{"compound": "TaSiAs", "space_group": "P4/nmm", "method": "GGA-PBEsol", "remark": "without LO-TO splitting", "maximum zone-center phonon frequency (no LO-TO splitting) [cm-1]": 429, "lab value": "TaSiAs (P4/nmm): highest zone-centre phonon = 420 cm⁻¹ (nanostructure, Raman)"}
{"compound": "monoclinic FeMgK2F6", "space_group": "C2/m", "method": "RPBE", "largest local magnetic moment (spin contribution) [μB]": 3.424}
{"compound": "orthorhombic PbGeO2", "space_group": "Cmc2_1", "system": "on the lattice of SnGeO2", "method": "rev-vdW-DF2", "mean nearest-neighbour (NN) spacing [Å]": 2.010, "mean Pb-site bond distance (CN = 4) [Å]": 2.426}
{"compound": "trigonal CuP2SbSe6", "space_group": "P-31c", "system": "+0.8% biaxial strain in the (11-20) plane", "method": "PBE+D3(BJ)", "atomic volume [Å^3/atom]": 23.6}
{"compound": "monoclinic B3P2As", "space_group": "Cm", "method": "MACE-MPA-0 (machine-learned potential)", "lowest q = 0 optical phonon frequency ν_opt (minus sign if imaginary) [cm-1]": 137.3}
{"compound": "titanium diselenide", "system": "isolated sheet", "method": "rVV10", "DOS within ~0.2 eV of E_F [states/eV per atom]": 0.329}
{"compound": "beta-gallium(III) oxide", "space_group": "C2/m", "system": "+2% uniaxial strain along [010]", "method": "GGA-PBE", "calculated band gap [eV]": 1.90, "lab value": "unstrained Ga2O3 (β, C2/m): band gap = 4.8 eV (298 K)"}
{"compound": "rhombohedral ordered MgSn0.5Si0.5O3", "space_group": "R3", "system": "+3.6% uniaxial strain along [0001], other dimensions held", "method": "GGA-PBE", "remark": "without LO-TO splitting", "maximum zone-center phonon frequency (no LO-TO splitting) [cm-1]": 651}
{"compound": "orthorhombic BiGaAg6", "space_group": "Pmm2", "system": "-2.25% biaxial strain in the (001) plane, other dimensions held", "method": "GGA-PBEsol", "DOS within ~0.2 eV of E_F [states/eV per atom]": 0.283, "mean in-plane stress σ_∥ (positive = tensile) [GPa]": -5.010}
{"compound": "tetragonal zirconium silicate", "space_group": "I4_1md", "method": "LDA", "E_f [eV/atom]": -3.31, "lab value": "ZrSiO4 (zircon, I41/amd): formation enthalpy = -2033.4 kJ/mol"}
{"compound": "α-gallium", "system": "+0.5% biaxial strain in the (100) plane", "method": "GGA-PBE", "remark": "doubtful: the k-mesh, or the interpolation on it, may be too coarse", "atomic volume [Å^3/atom]": 20.5, "lab value": "unstrained Ga (Cmce): volume = 19.59 Å³/atom (diffraction)"}
{"compound": "monoclinic Cd3SeTe2", "space_group": "C2", "system": "+3% biaxial strain in the (001) plane", "method": "GGA-PBEsol", "d_max from Te to its first coordination shell [Å]": 2.853, "ε_zz (z normal to the (001) plane) [%]": -3.276}
{"compound": "hexagonal ordered GaTe0.5Se0.5", "space_group": "P6_3mc", "method": "r2SCAN+rVV10", "remark": "doubtful", "electron effective mass m* [m0]": 0.14}
{"compound": "orthorhombic GaSnCu6", "space_group": "Pmm2", "method": "r²SCAN", "DOS within ~0.2 eV of E_F [states/eV per atom]": 0.269}
{"compound": "trigonal Au3KNI", "space_group": "P3m1", "method": "GGA-PBEsol", "theoretical density [g cm⁻³]": 7.947, "mean nearest-neighbour (NN) spacing [Å]": 2.391, "a-axis lattice constant [Å]": 5.666, "c-axis length [Å]": 5.795, "mean K-site bond distance (CN = 12) [Å]": 3.510}
{"compound": "rutile tin dioxide", "space_group": "P4_2/mnm", "method": "RPBE", "atomic volume [Å^3/atom]": 13.3, "lab value": "volume = 11.91 Å³/atom (diffraction)"}
{"compound": "orthorhombic ordered Mg0.5Zn0.5O", "space_group": "Pmmn", "method": "GGA-PBEsol", "remark": "without LO-TO splitting", "maximum zone-center phonon frequency (no LO-TO splitting) [cm-1]": 527}
{"compound": "tetragonal Zr3SrBa2O9", "space_group": "P4/mmm", "method": "GGA-PBEsol", "atomic volume [Å^3/atom]": 14.5}
{"compound": "rhombohedral MoWTaN3", "space_group": "R3", "system": "-1.5% biaxial strain in the (0001) plane", "method": "r²SCAN", "lowest q = 0 optical phonon frequency ν_opt (minus sign if imaginary) [cm-1]": 160.7}
{"compound": "orthorhombic ordered Hf0.75Zr0.25O2", "space_group": "Amm2", "system": "+1.6% uniaxial strain along [100]", "method": "GGA-PBEsol", "remark": "doubtful", "direction-averaged hole mass m_h (harmonic mean) [m0]": 1.153}
{"compound": "rock-salt MgS", "space_group": "Fm-3m", "system": "at 2.5 GPa", "method": "PET-OMAD-S (machine-learned potential)", "atomic volume [Å^3/atom]": 16.8, "lab value": "MgS (Fm-3m) at ambient pressure: volume = 17.61 Å³/atom (diffraction)"}
{"compound": "orthorhombic Cu5Pd5EuK", "space_group": "Cmm2", "method": "PET-OMat-S (machine-learned potential)", "lowest q = 0 optical phonon frequency ν_opt (minus sign if imaginary) [cm-1]": 43.11}
{"compound": "Zn5S4Se", "space_group": "R3m", "system": "+1% uniaxial strain along [1-100]", "method": "Stillinger-Weber (force field)", "atomic volume [Å^3/atom]": 20.5}
{"compound": "wurtzite InN", "space_group": "P63mc", "method": "r2SCAN+rVV10", "atomic volume [Å^3/atom]": 15.5, "lab value": "volume = 15.39 Å³/atom (diffraction)"}
{"compound": "PtFeCo", "space_group": "I4mm", "method": "MACE-MPA-0 (machine-learned potential)", "remark": "doubtful: it relaxed to a cell whose proportions differ from the given one's by over 8%; without LO-TO splitting", "maximum zone-center phonon frequency (no LO-TO splitting) [cm-1]": 210}
{"compound": "trigonal MoSiC2", "space_group": "P3m1", "system": "+2.4% biaxial strain in the (0001) plane", "method": "PET-OMat-S (machine-learned potential)", "lowest q = 0 optical phonon frequency ν_opt (minus sign if imaginary) [cm-1]": 136.5}
{"compound": "rhombohedral ordered Ga0.8Al0.2P", "space_group": "R3m", "system": "+4.5% shear strain between [11-20] and [1-100]", "method": "vdW-DF-C09", "direction-averaged hole mass m_h (harmonic mean) [m0]": 0.225, "strain energy per atom [meV per atom]": 6.973, "τ [GPa]": 2.401}
{"compound": "trigonal Al3SbAs2", "space_group": "P3m1", "system": "-4.5% biaxial strain in the (0001) plane", "method": "LDA", "remark": "doubtful: the gap is so narrow that the bands may be crossed or inverted", "calculated band gap [eV]": 0.06}
{"compound": "GeSSe", "system": "isolated sheet", "method": "HSE06", "calculated band gap [eV]": 0.73}
{"compound": "tetragonal WO2Se", "space_group": "P4/mmm", "method": "GGA-PBE", "atomic volume [Å^3/atom]": 18.3}
{"compound": "hexagonal ordered W0.5Mo0.5STe", "space_group": "P-6m2", "method": "rVV10", "remark": "doubtful", "elastic constant C44 [GPa]": 15.05, "VRH Poisson's ratio": 0.232}
{"compound": "Mo2PtAg", "space_group": "Pmm2", "method": "PET-OMat-S (machine-learned potential)", "B_0 [GPa]": 214}